SmTl3 intermetallic [#221] was studied in PBEsol, where its cell parameter a equals 4.753 angstrom, its ρ equals 11.81 g/cc, its mean distance to the closest neighbouring atom equals 3.361 angstrom and its shortest interatomic distance d_min equals 3.361 angstrom. Measurements on it find a = 4.713 Å (diffraction). Within r2SCAN, a (001) slab of rubidium zinc iodide (RbZnI3) [#12] (slab thickness = 11.7 Å) is found to have a VBM depth below vacuum of 6.11 eV. Within WC, the (11-20) surface of BaZrPd2Sb2 [P-3m1] (4.6 Å film) is found to have an E_vac − E_CBM of 3.54 eV. lutetium copper oxide (LuCuO3) [#62] was studied in PBEsol, where its G_H equals 64.21 GPa, its aggregate Young's modulus Y (VRH) equals 168.3 GPa, its Hill-averaged Poisson ratio equals 0.311, its longitudinal acoustic velocity (polycrystalline average) equals 5.125 km/s and its aggregate shear-wave velocity V_S equals 2.686 km/s. A neutral Cs interstitial in Cs2KMoF6 [Fm-3m] (30-atom cell) was studied in r2SCAN, where its displacement d_max of the most displaced host atom equals 0.703 angstrom. Titanium-site aluminum in C15 TiCo2 (1 in every 8 substituted) was studied in r2SCAN, where its energy of substitution equals 0.13 eV. Within optB86b-vdW, a (100) slab of calcium cobalt nickel silicide (CaCoNiSi2) [#119] (slab thickness = 7.7 Å) (remark: doubtful: the cells may differ in a second way, such as a distortion that only some of them made, so their differences needn't come from the stated change) is found to have a WF of 4.26 eV. A (110) slab of NbCuAl intermetallic [#107] (slab thickness = 12.2 Å) was studied in HSE06, where its WF equals 4.20 eV. Within PBEsol, titanium-site scandium in corundum-type titanium sesquioxide [#167] (1 in every 16 substituted) is found to have a N(E) within ~0.4 eV of E_F of 0.525 states/eV per atom. Within PBEsol, carbon-site arsenic (site 5 of 8) in Zr3Si5C8 [#156] (1 in every 24 substituted) is found to have a net spin magnetic moment per cell of 0.948 Bohr magnetons and a max. atomic spin moment m_s of 0.108 Bohr magnetons. Y5Te [P4/mmm] was studied in PET-OMat-S (machine-learned potential), where its C44 equals 30.33 GPa, its Hill-averaged Poisson ratio equals 0.290, its longitudinal acoustic velocity (polycrystalline average) equals 3.674 km/s, its aggregate shear-wave velocity V_S equals 1.996 km/s and its θ_D^el equals 211.3 K. Within r²SCAN+rVV10, the BaFeO6I(11-20) surface [#149] (slab thickness = 5.2 Å) (remark: not the ground state) is found to have a surface energy per unit area of 0.85 J/m2. Hg2Mg3ZnSSe5 [#8] was studied in HSE06, where its E_form equals -0.94 eV/atom. N substituting for O in Li2O [P42/mnm] (1 in 8) was studied in PBEsol, where its energy of substitution equals 5.68 eV. Ge substituting for Pd (site 1 of 2) in D022 NbPd3 [I4/mmm] (16.7% Ge) was studied in PBEsol, where its N(E) within ~0.4 eV of E_F equals 0.614 states/eV per atom. Within r2SCAN, the (110) surface of MnFe2Ga [Fm-3m] (7.9 Å film) (remark: not the ground state) is found to have a N(E) within ~0.2 eV of E_F of 0.777 states/eV per atom, a spin polarisation near the Fermi level of -33.36 % and a max. atomic spin moment m_s of 3.173 Bohr magnetons.